Calculated properties

| crystal | space group | case | method | remark | result | measured |
|---|---|---|---|---|---|---|
| w-BN | - | ε_biax = +0.75% in the (0001) plane | PET-OMAD-S (machine-learned potential) | - | average volume per atom 6.0 Å3/atom | unstrained BN (F-43m): volume 5.91 Å³/atom (diffraction) |
| beta-SnSe | - | - | PET-OMat-S (machine-learned potential) | doubtful: it includes the strain energy of another functional's geometry | enthalpy of formation -0.43 eV/atom | formation enthalpy -94.5 kJ/mol (β, 298 K) |
| orthorhombic GaAlNAs | Pmm2 | -2% uniaxial strain parallel to [001] | SCAN | - | DOS within ~0.2 eV of EF 0.099 states/eV per atom | - |
| normal spinel Mg2SnO4 | Fd-3m | - | optB88-vdW | - | theoretical energy gap 1.77 eV | - |
| CuF₂ | - | 2D slab, isotropic in-plane strain of +2.4% | DFT (r2SCAN) | - | average nearest-neighbor distance 1.911 Å; z_max − z_min of the atomic positions 1.813 Å; minimum first-shell coordination distance d_min of F 1.911 Å; longest F–neighbour distance in the first coordination sphere 1.929 Å | - |
| CuS | P42/mmc | +3% biaxial strain in the (001) plane | DFT (PBEsol) | doubtful | strain component in the direction normal to (001) -2.279 % | - |
| rhombohedral Zn₃Sc₂O₆ | R3m | - | DFT (PBE) | - | electron effective mass m* 0.34 m0 | - |
| Sc2InGaN4 | I4/mmm | +3% biaxial strain in the (001) plane | DFT (PBE) | - | lattice constant a 4.653 Å; cell parameter along the c axis 8.814 Å; mass per unit volume 5.750 g cm⁻³; average nearest-neighbor distance 2.171 Å; minimum first-shell coordination distance d_min of N 2.075 Å; longest N–neighbour distance in the first coordination sphere 2.332 Å | - |
| tetragonal SrPd₂As₂ | I4/mmm | - | WC | - | DOS within ~0.2 eV of EF 0.370 states/eV per atom | - |
| orthorhombic PdAuAg₂ | Pmm2 | ε_biax = -2% in the (001) plane | DFT (PBEsol) | - | theoretical energy gap 0.00 eV | - |
| orthorhombic InAuO | Cmme | - | PBE+D3 | doubtful: it relaxed to a cell whose proportions differ from the given one's by over 8% | DOS within ~0.4 eV of EF 0.121 states/eV per atom | - |
| wurtzite ZnTe | P63mc | started as wurtzite | DFT (PBEsol) | - | energy relative to the P63mc (form 1) phase 3.72 meV/atom | - |